compound, symmetry, case, measured, functional, remark, ΔH_f [eV per atom]
La2CuAuZn4Sn2, Amm2, -, -, PET-OMAD-S (machine-learned potential), -, -0.47
BeInAlSe4, I-4, -, -, rVV10, doubtful: it includes the strain energy of another functional's geometry, -0.70
Cs2KPdCl5F, Cm, -, -, optB86b-vdW, doubtful: it includes the strain energy of another functional's geometry, -1.71
Nb2MoZn, P4/mmm, -, -, BEEF-vdW, -, -0.06
B2NP, I-42d, -, -, r2SCAN, -, -0.49
Cu2HgGeS2Se2, C2, -, -, PBEsol, -, -0.29
ordered Zn0.25Hg0.75Te, R3m, -, -, HSE06, -, -0.35
InAl3N3P, P3m1, -, -, PBEsol+D3(BJ), doubtful: it includes the strain energy of another functional's geometry, -0.67
layered LiCoO2, R-3m, -, "formation enthalpy -678.1 kJ/mol, or -1.757 eV/atom (powder, 298 K, high-temperature oxide melt drop solution calorimetry)", r2SCAN, -, -1.76
ordered Rb0.5Cs0.25K0.25AgTe, C2/m, -, -, PBEsol+D3, -, -0.59
MgSiAsP, I212121, -, -, r2SCAN, -, -0.47
Ca4SeSF4, Cmmm, -, -, PBEsol, -, -3.14
ordered Ba3Mg0.5Zn0.5O4, R32, -, -, PBEsol, -, -2.43
WP, P63/mmc, started as NiAs type, -, optB88-vdW, -, -0.29
GaSbO4, P21/c, -, -, LDA, -, -1.73
SrPtO3, Cmcm, -, -, MACE-MPA-0 (machine-learned potential), -, -1.66
Ta2Nb3Ge, R-3m, -, -, r2SCAN, -, -0.03
SiNbC2, I41/amd, -, -, PET-OMat-S (machine-learned potential), -, 0.28
Sr2CdH6, Fm-3m, -, -, r2SCAN+D3(BJ), -, -0.34
TiNi2Al, P4/mmm, -, -, PBEsol, -, -0.53
ordered InP0.25Sb0.75, P-4m2, -, -, LDA, doubtful: it includes the strain energy of another functional's geometry, -0.08
Ti4SnPN2, P-6m2, -, -, r2SCAN, -, -1.37
Hf2NbMo3, R-3m, -, -, LAK, -, -0.14
BaPtWO6, P312, -, -, vdW-DF-C09, -, -2.06
LaIr, R-3m, -, -, MS-PBEl, -, -0.55
Ag2CdSnSe4, I-42m, -, "Ag2CdSnSe4 (orthorhombic, Cmc21): formation enthalpy -300.8 kJ/mol (298 K, EMF)", r2SCAN, -, -0.41
LuSeCl, F-43m, -, -, SevenNet-0+D3(BJ) (machine-learned potential), -, -2.00
Sn4Te4SeS, P2/m, -, -, vdW-DF2, -, -0.24
ordered HgSn0.5Si0.5As2, I-42m, -, -, PBEsol, -, 0.04
Ru2N, P63/mmc, -, -, TM, -, 0.36
BiSbSeTe2, P2/m, -, -, r2SCAN+rVV10, doubtful: it includes the strain energy of another functional's geometry, -0.27
BaSrCu4, Immm, -, -, r2SCAN, -, -0.01